Calculated properties

formula; symmetry; case; functional; remark; result; measured
YSc4InN6; Cm, monoclinic; -; LDA; -; "calculated widest gap near the Fermi level 0.587 eV; calculated gap between filled and empty levels 0.587 eV"; -
ordered Hf0.5Zr0.5O2; P21/m, monoclinic; (010) surface, 7.2 Å thin film; HSE06@PBE; -; calculated band gap 5.5 eV; -
MoP2; Cmc21, orthorhombic; (010) surface, 22.5 Å thin film; GGA-PBE; -; "mean distance to the nearest neighbour 2.280 Å; distance between the film's outermost nuclei 21.35 Å; shortest distance between two atoms 2.160 Å"; -
WMoN2; P3m1; -; GGA-PBE; doubtful; mean Fermi velocity 3.700 10⁵ m/s; -
Na3Bi; Fm-3m; (110) surface, 16.1 Å film; r²SCAN+rVV10; doubtful: the gap is so narrow that the bands may be crossed or inverted; calculated band gap 0.1 eV; Na3Bi (P63/mmc): band gap 0.3 eV (film, 2 layers, 5 K, scanning tunnelling spectroscopy)
In3GaTe2Se2; P3m1, trigonal; neutral vacant Ga site, 32-atom supercell, referenced to the pure elements; PBE+D3(BJ); -; formation energy 2.0 eV; -
Pt2Pd3; C2/m; -; EAM (force field); -; volume 15 Å³/atom; -
1T-TiSe2; P-3m1, trigonal; freestanding sheet, 5 ML; optB88-vdW; -; density of states within about 0.2 eV of the Fermi level 0.282 states/eV per atom; -